Calculated properties

- fergusonite lutetium orthoniobate, -1% biaxial strain parallel to (001): HSE06+BSE (remark: doubtful) binding energy E_bind of the lowest momentum-direct exciton 0.837 eV, lowest bright exciton energy 4.907 eV, RI at 589 nm (incl. excitons) 2.253
- Cd3HgZn2Te3Se3 [Cm]: r2SCAN hole effective mass (harmonic mean over directions) 0.189 m_0, highest phonon frequency at q = 0 for the cell used in the calculation 203.9 cm^-1, energy relative to the composition-weighted average of Cd3HgZn2Te6 and Cd3HgZn2Se6 in their Cm forms 11.55 meV/atom
- half-Heusler HfNiPb: OFR2 calculated Eg^dir 1.310 eV
- ZnBeSi2As4 [I-4]: TASK calculated Eg^dir 1.937 eV
- TiZrSb [I4mm]: r2SCAN ΔEf -0.52 eV/atom
- Mg4SiGeO8 [P3m1]: PBEsol+D3(BJ) (remark: doubtful: it includes the strain energy of another functional's geometry) energy relative to the composition-weighted average of Mg2SiO4 and Mg2GeO4 in their P-3m1 forms 1.360 meV/atom
- LaNi2As2 [I4/mmm], +1.5% biaxial strain in the (001) plane: PET-MAD-S 1.6 (machine-learned potential) mean atomic volume 17.5 Å³/atom
- MnFeInGa [Pmmm], -3% biaxial strain parallel to (010): PBEsol (remark: doubtful: it relaxed to a cell whose proportions differ from the given one's by over 8%) mean atomic volume 13.8 Å³/atom
- MoRu2RhAl2 [P4mm]: PBEsol mean atomic volume 13.5 Å³/atom
- wurtzite cadmium(II) telluride [P63mc], at 2 GPa: HSEsol calculated bandgap energy 1.70 eV; vs experiment: CdTe (wurtzite, P63mc): band gap = 1.53 eV (nanostructure, micro-photoluminescence)
- TiPtSi [F-43m]: SCAN+rVV10 calculated bandgap energy 1.18 eV
- PbGe8Si3 [P3m1]: MACE-MPA-0 (machine-learned potential) lowest zone-centre optic mode frequency (negative when imaginary) 33.30 cm^-1
- Na2AuCoO4 [Cm], +0.75% biaxial strain parallel to (100): HSE12s calculated bandgap energy 4.01 eV
- AuAlS2 [R-3m]: LDA (remark: without LO-TO splitting) ω_max(Γ) 483 cm^-1
- PdIn [Pm-3m], -0.8% axial strain in the [110] direction: HSE06 calculated bandgap energy 0.00 eV; vs experiment: unstrained PdIn (B2, Pm-3m): band gap = 0 eV (a metal, no gap)
- CaAl2SeTe3 [P1]: PBEsol ΔEf -0.81 eV/atom